DFT results

When Ga4AlSbAs4 (R3m) is calculated with GFN1-xTB (tight binding), the elastic stiffness coefficient c44 is 22.59 GPa, the Voigt-Reuss-Hill Poisson ratio ν_VRH is 0.308, the Vickers hardness (empirical model) is 3.794 GPa, the polycrystalline longitudinal sound velocity is 4.288 km s⁻¹, the v_t (polycrystal) is 2.260 km s⁻¹ and the elastic-constant Debye temperature T_D is 258.8 K.

When PbMgSeTe (R3m) is calculated with GGA-PBEsol, the heat of formation is -0.71 eV/atom.

We ran PET-MAD-S 1.6 (machine-learned potential) on orthorhombic Hf₂YZr (Pmm2) ([001] axis strained uniaxially by +1.2%) and found that its wavenumber of the lowest-lying optical phonon at the Brillouin zone centre (negative if imaginary) is 73.12 cm-1.

Experiment gives S2Sn (P-3m1) a smallest direct gap of 2.88 eV (optical measurement). We ran GW (G₀W₀@PBE) on tetragonal S₂Sn (I4̄2d) and found that its theoretical E_g^dir is 2.646 eV.

We ran optB86b-vdW on trigonal PbSSe₂Sn₂ (P3̄m1) (-3.6% (112̄0) biaxial strain) and found that its average volume per atom is 25.6 Å3/atom.

When hexagonal ordered Hf₀.₅Zr₀.₅ (P6̄m2) is calculated with GGA-PBE, the average volume per atom is 22.9 Å3/atom.

We ran GGA-PBE on rhombohedral CoFe₂Pd (R3m) and found that its near-Fermi-level density of states (DOS, window half-width ≈ 0.2 eV) is 0.898 states/eV per atom, its mean Fermi speed is 2.845 10⁵ m/s, its degree of spin polarisation around E_F is -65.39 % and its largest local magnetic moment (spin contribution) is 2.828 μ_B.

We ran GGA-PBEsol on monoclinic O₄ScTa (Pc) (under 3 GPa pressure) and found that its average volume per atom is 10.6 Å3/atom.

We ran LAK on monoclinic AsGa₆P₄Sb (Pm) (remark: doubtful) and found that its electron effective mass m* is 0.21 m_e.

We ran SCAN on tetragonal Al₃FeGaNi₃ (P4mm) and found that its near-Fermi-level density of states (DOS, window half-width ≈ 0.2 eV) is 0.538 states/eV per atom.

We ran GGA-PBEsol on tetragonal HfN₈Si₅ (I4̄) (remark: doubtful: it includes the strain energy of another functional's geometry) and found that its heat of formation is -1.14 eV/atom.

We ran GGA-PBEsol on tetragonal CoTe₂Zn (P4̄m2) (+3% biaxial strain in (001), no Poisson relaxation) and found that its maximum zone-centre phonon frequency ω_max of the modelled cell is 220.0 cm-1, its largest local magnetic moment (spin contribution) is 1.771 μ_B, its E_strain is 15.54 meV atom⁻¹ and its half-trace of the in-plane stress tensor (compression negative) is 3.059 GPa.

We ran GGA-PBEsol on trigonal ordered Sc₀.₅Ga₀.₅N (P3m1) (+1.5% (112̄0) biaxial strain) (remark: without LO-TO splitting) and found that its ω_max(Γ) is 608 cm-1.

When tetragonal CHf₂N₂V (I4mm) is calculated with GGA-PBEsol (remark: not the ground state; doubtful), the mass per unit volume is 11.46 g/cm3.

In experiments on LaC2 (I4/mmm), the volume is 16.95 Å³/atom (diffraction). When tetragonal LaC2 (I4/mmm) is calculated with MACE-MPA-0 (machine-learned potential), the average volume per atom is 17.2 Å3/atom.

When rhombohedral Ge₂MgO₆Zn (R3) ([112̄0] axis strained uniaxially by -2.4%) is calculated with SevenNet-l3i5 (machine-learned potential), the average volume per atom is 10.1 Å3/atom.

When Ag2CoSb (Fm-3m) (on the lattice of Ag2CoAl) is calculated with GGA-PBE, the mean nearest-neighbour (NN) spacing is 2.701 Å and the average Sb-site bond length (8 nearest neighbors) is 2.701 Å.

Experimentally, unstrained TmVO4 (I41/amd) has a volume of 12.66 Å³/atom (diffraction). We ran PET-OMat-S (machine-learned potential) on TmVO4 (I41/amd) (+2% uniaxial strain along [110]) and found that its average volume per atom is 13.4 Å3/atom.

We ran MACE-MPA-0 (machine-learned potential) on BaMnPbBi (Imm2) and found that its average volume per atom is 33.5 Å3/atom.

We ran GGA-PBEsol on Si5C3 (P-43m) and found that its wavenumber of the lowest-lying optical phonon at the Brillouin zone centre (negative if imaginary) is 239.5 cm-1.

We ran LDA on trigonal MoSSe (P3̄m1) (remark: doubtful: it includes the strain energy of another functional's geometry) and found that its heat of formation is -0.90 eV/atom.

When HfZrS2Se2 (P3m1) is calculated with GLLB-SC, the electron effective mass m* is 0.58 m_e.

We ran LDA on tetragonal Al₈Mn₄Ti (I4/mmm) (shear strain of +6.75% between the [110] and [001] directions) and found that its near-Fermi-level density of states (DOS, window half-width ≈ 0.4 eV) is 0.753 states/eV per atom.

When cubic ordered Ti₀.₅Hf₀.₅O₂ (F4̄3m) (in the GeHfO₄ lattice) is calculated with LDA (remark: without LO-TO splitting), the ω_max(Γ) is 1101 cm-1.